Formula & Symmetry & Functional & Remark & Result & measured \\
\hline
BaCa$_{2}$PdO$_{5}$ & Immm, #71 & HSE06 & - & calculated least direct gap 1.52 eV; calculated band gap with spin-orbit coupling 1.29 eV; calculated least direct gap with spin-orbit coupling 1.54 eV & - \\
BaV2F7 & P21/c & HSE06 & - & calculated least direct gap 1.00 eV & - \\
C$_{20}$H$_{15}$NO$_{3}$ & P-1, #2 & HSE06 & - & calculated least direct gap 2.80 eV; calculated band gap with spin-orbit coupling 2.74 eV & - \\
CsAsH & C2/m, #12 & HSE06 & - & calculated least direct gap 1.30 eV; calculated band gap with spin-orbit coupling 1.31 eV & - \\
Pr3MoO7 & P212121 & HSE06 & 4f levels left out & calculated least direct gap 2.16 eV & - \\
C8H6Cl3NO & Pc & HSE06 & - & calculated least direct gap 4.56 eV; calculated band gap with spin-orbit coupling 4.30 eV & - \\
GdMnSbO$_{6}$ & P312, #149 & r2SCAN+U & - & calculated least direct gap 3.02 eV; calculated band gap with spin-orbit coupling 2.89 eV & - \\
C$_{14}$H$_{8}$F$_{6}$N$_{2}$ & P2$_{1}$/c, #14 & HSE06 & - & calculated least direct gap 3.11 eV; calculated band gap with spin-orbit coupling 3.08 eV & - \\
Cs3GdF6 & I4/m & HSE06 & - & calculated least direct gap 7.79 eV & - \\
Rb$_{2}$BaMgCl$_{6}$ & P2$_{1}$/c, #14 & r2SCAN+rVV10 & - & calculated least direct gap 5.97 eV & - \\
vanadium diselenide & Fmm2, #42 & r2SCAN+rVV10 & - & calculated least direct gap 0.64 eV & - \\
Sr5InSe6 & C2/m & HSE06 & - & calculated least direct gap 0.69 eV & - \\
Ca$_{3}$Fe$_{3}$N$_{5}$ & P-1, #2 & HSE06 & - & calculated least direct gap 2.16 eV & - \\
SnPO3F & P21/c & GW (G0W0@r2SCAN) & - & calculated least direct gap 5.90 eV; quasiparticle weight at valence top 0.82; quasiparticle weight at conduction bottom 0.85; calculated band gap with spin-orbit coupling 5.88 eV; calculated least direct gap with spin-orbit coupling 5.88 eV & - \\
CsRb$_{3}$P$_{2}$O$_{7}$ & C2/m, #12 & r2SCAN & - & calculated least direct gap 5.28 eV & - \\
bismuth manganite & Pnma, #62 & HSE06 & - & calculated least direct gap 1.67 eV; calculated band gap with spin-orbit coupling 1.63 eV & BiMnO3 (monoclinic distorted perovskite, C2/c): band gap 0.9 eV (powder, soft X-ray emission and absorption) \\